Hg2STe (space group P-4m2) by DFT (PBEsol) => arithmetic mean of the Voigt and Reuss shear moduli 10.84 GPa, polycrystalline Young's modulus (Hill) 30.30 GPa, elastic stiffness constant C11 74.79 GPa, elastic stiffness constant C12 30.00 GPa, elastic stiffness constant C13 43.62 GPa, elastic stiffness constant C33 59.44 GPa
rocksalt sodium chloride, 4 GPa by DFT (PBEsol) (remark: without LO-TO splitting) => maximum zone-center phonon frequency (no LO-TO splitting) 220 cm-1; vs measured: NaCl (Fm-3m): highest zone-centre phonon 164 cm⁻¹ (film, far-infrared transmission)